Calculated properties

Calculations on Ir3Ru (Imm2, No. 44) with PET-OMAD-S (machine-learned potential) yield an enthalpy of mixing ΔH_mix with respect to pure P63/mmc ruthenium and P63/mmc iridium of -40.09 meV atom⁻¹.
Calculations on the (0 0 1) facet of milotaite (PdSbSe) (9.5 Å film) with GGA-PBEsol yield an electronic density of states near the Fermi level (within about 0.2 eV) of 0.412 states/eV per atom.
Calculations on CuAu-I AlAs2In with PBE0 (remark: doubtful: it includes the strain energy of another functional's geometry) yield a mixing energy relative to InAs and AlAs in the F-43m structure of 13.16 meV atom⁻¹.
With r2SCAN meta-GGA, we obtain for Ge_Si^{×} (site 12 of 13) in Ge3Si13 (Pm, No. 6) (32-atom cell) a computed largest eigenvalue gap in the neighborhood of the Fermi level of 0.769 eV and a computed HOMO-LUMO energy gap ΔEHL of 0.769 eV.
Calculations on BaO6SrZr2 (Amm2, No. 38) with GGA-PBEsol yield a computed electronic band gap of 3.25 eV.
With r2SCAN meta-GGA, we obtain for Al2PAs (R-3m) a computed electronic band gap of 0.00 eV.
Calculations on AlAs3GaIn (11-20) (P3m1, No. 156) (6.2 Å film) with HSEsol yield a VBM depth below vacuum of 5.57 eV.
Calculations on V_Sb^{×} (next to 2 Ga and 2 In) in AlGa2InSb4 (Pmm2, No. 25) (under -1.6% of biaxial strain in the (001) plane ({001} on the underlying tetragonal axes), 32-atom cell, from the pure elements) with GGA-PBE (remark: doubtful: it includes the strain energy of another functional's geometry) yield a defect formation energy of 1.72 eV.
Calculations on IrNiSi2 (Pmm2, No. 25) with GGA-PBEsol yield an incompressibility of 221 GPa.
Calculations on the (100) surface of γ-TiCu (P4/nmm) (7.8 Å film) with GGA-PBE yield an average nearest-neighbor distance ⟨dNN⟩ of 2.582 Å, a film thickness (nucleus to nucleus) of 6.157 Å and a shortest interatomic contact of 2.532 Å.
Calculations on V_Sb^{×} (site 2 of 2) in AsIn3Sb2 (P3m1, No. 156) (24-atom cell, from the pure elements) with PET-OMAD-S (machine-learned potential) yield a defect formation energy of 2.05 eV.
With HSE06@PBE, we obtain for an atomically thin sheet of rhombohedral MoS2 (3 layers) (remark: doubtful) a VBM depth below vacuum of 5.34 eV. As measured, MoS2 (2H monolayer, P63/mmc) has an ionisation energy of 6.02 eV (monolayer, UPS).
Calculations on STe3W2 (Cm, No. 8) with DFT-LDA (remark: doubtful: it includes the strain energy of another functional's geometry) yield a heat of formation of -0.31 eV atom⁻¹.
With MACE-MPA-0 (machine-learned potential), we obtain for N_O in alpha-quartz GeO2 (1 in 18) a substitutional energy of 4.37 eV.
Calculations on CoRh (10-10) (R-3m, No. 166) (4.6 Å film) with GGA-PBEsol yield a net magnetic moment μ of 1.35 μ_B/atom.
With GGA-PBEsol, we obtain for a (110) surface slab of AlIr (about 11 Å thick) an electronic density of states near the Fermi level (within about 0.2 eV) of 0.324 states/eV per atom.
Calculations on a sheet of NbSSe (P-3m1) (2 layers) with vdW-DF-cx yield a vacuum work function of 5.74 eV.
Calculations on Al4Ni3 (0 0 1) (C2/m, No. 12) (13.5 Å film) with AM05 yield a vacuum work function of 4.15 eV.
Calculations on BrCaCl5Rb2Sn (Amm2, No. 38) with DFT-LDA (remark: doubtful: the cell and its end members may not have kept one structure) yield a mixing energy relative to Rb2Ca2Cl5Br and Rb2Sn2Cl5Br in the Cmmm structure of 13.88 meV atom⁻¹.
With HSE06@PBE, we obtain for an atomically thin sheet of GaSSbSe2 a computed electronic band gap of 1.07 eV.
With GGA-PBEsol, we obtain for P2SrZn2 (C2/m, No. 12) an average volume per atom of 19.9 A^3/atom.
With GGA-PBEsol, we obtain for K2O3Te (P-3, No. 147) a total (electronic + ionic) dielectric constant of 7.2.
Calculations on BiMn2Sb (11-20) (P-6m2, No. 187) (4.2 Å film) with WC (remark: doubtful: it includes the strain energy of another functional's geometry) yield a surface formation energy of 0.89 J m-2.
Calculations on As_Ge^{×} (site 2 of 2) in AsGe2SbTe5 (P3m1, No. 156) (36-atom cell, from the pure elements) with rev-vdW-DF2 yield a defect formation energy of 0.67 eV.